Calculated properties

AlCo₂Ti [P4/mmm], using the MnCo₂Al cell parameters by r2SCAN meta-GGA → DOS within ~0.4 eV of EF 0.752 states/eV per atom
AsMg₂N₃ [Cmc2₁], +1.12% [100]/[001] shear strain by DD-r2SCANH → computed direct band gap 5.046 eV, median ħω of optical transitions 10.32 eV
C₁₆H₂₈N₂S₂Zn [C2] by HSE06+D3 → computed direct band gap 3.244 eV
NpO₅Se, two-dimensional crystal by HISS → IP 8.82 eV
Si₅Sn [P2/c], using the GeSi₅ cell parameters by HSE06 hybrid DFT → computed band gap 0.64 eV
NbRuSi [P-62m] by PET-MAD-S 1.6 (machine-learned potential) → lowest optical phonon frequency at Γ (imaginary shown as negative) 17.10 cm^-1
Nb₂SSeTe₂ [P3m1], P3m1 ordering, 20% unlike pairs by HSE06 hybrid DFT → DOS within ~0.4 eV of EF 0.629 states/eV per atom
BaS₃Si [C2/m], using the BaSiSe₃ cell parameters by GLLB-SC → effective mass of electrons 0.80 m₀
Mn₃Nb₂Ta [P4/mmm] by GGA-PBEsol → computed band gap 0.00 eV
CaHMnP [P6₃mc] by MS-B86bl (remark: not the ground state; doubtful: it relaxed to a cell whose proportions differ from the given one's by over 8%) → total magnetic moment per atom 1.24 μB per atom
AgAuPt₆ [P4/mmm], +1.5% biaxial strain parallel to (001) by r2SCAN meta-GGA → DOS within ~0.2 eV of EF 0.874 states/eV per atom, direction-averaged in-plane stress σip (positive for tension) 2.744 GPa
GeNi₃PdSi₃ [R3], +1% axial strain in the [112̄0] direction by GGA-PBEsol → volume per atom 12.3 Å³ per atom
HgMg2S2Se [R3m] by SCAN0 → computed band gap 2.45 eV
AuNi₂Ta₂ [P4/mbm] by HSE06 hybrid DFT → computed band gap 0.00 eV
BaSi7P10 [P1], +1.6% biaxial strain in the (001) plane by r2SCAN meta-GGA → computed direct band gap 1.133 eV
Cd2Hg2SeTe3 [Ima2] by PET-OMat-S (machine-learned potential) → shear modulus (VRH average) 12.92 GPa, Hill-averaged Young's modulus 34.55 GPa, largest normal-mode wavenumber at the simulation cell's Brillouin-zone center 153.3 cm^-1, relative energy vs. Amm2 ordering 5.661 meV/atom, Poisson's ratio (Hill) 0.337, longitudinal wave velocity of the polycrystalline aggregate 2.859 km/s
Ba₂OS₃Ti [Immm] by GGA-PBEsol → effective mass of electrons 0.88 m₀
Nb₃Si [I4̄] by r2SCAN meta-GGA → volume per atom 17.0 Å³ per atom; vs measured: Nb3Si (Pm-3m): volume = 18.79 Å³/atom (diffraction)
SnWSe4 [P2/m] by rVV10 → compression modulus 38 GPa
Hf₃Se₃Te₅Zr [P3m1], at p = 3 GPa by optPBE-vdW → DOS within ~0.4 eV of EF 0.272 states/eV per atom
Mo5RuGe2 [P-4m2] by GGA-PBEsol → C33 452.1 GPa, C44 86.39 GPa, Poisson's ratio (Hill) 0.323, longitudinal wave velocity of the polycrystalline aggregate 6.208 km/s, polycrystalline transverse sound velocity 3.174 km/s, θD^el 433.0 K
F₆K₂LiRh [Fm3̄m] by r2SCANh → computed band gap 3.80 eV
FeHgLa₂O₆ [R3], R3 ordering, 43% unlike pairs by r2SCAN meta-GGA → heat of formation -2.30 eV/atom
C12H24N2S2 [P-1] by PET-OMat-S+D3(BJ) (machine-learned potential) → volume per atom 8.9 Å³ per atom
SnU [R3̄m], +2.4% axial strain in the [0001] direction by r2SCAN meta-GGA (remark: doubtful) → lowest optical phonon frequency at Γ (imaginary shown as negative) 50.48 cm^-1
Ca₂HgO₃ [Immm] by BLYP → compression modulus 96 GPa
Mn₃Se₂Sn₃Te₄ [P3m1] by vdW-DF (remark: doubtful: it includes the strain energy of another functional's geometry) → heat of formation -0.15 eV/atom
PtW₃ [Pm3̄n], using the Nb₃Pt cell parameters by r2SCAN-L → computed band gap 0.00 eV
CoRu₇ [Fm3̄m] by optB86b-vdW (remark: doubtful: it includes the strain energy of another functional's geometry) → heat of formation 0.14 eV/atom
Ni₄S₄Zr [I4̄2m] by GGA-PBEsol → DOS within ~0.2 eV of EF 0.826 states/eV per atom, shear modulus (VRH average) 25.13 GPa, Hill-averaged Young's modulus 70.31 GPa, C11 153.7 GPa, C12 87.09 GPa, C13 103.2 GPa
CdPb₄S₃Se₂ [R3m] by GGA-PBEsol → computed direct band gap 0.353 eV
ZrTaNbReS8 [Cm] by rev-vdW-DF2 → volume per atom 19.4 Å³ per atom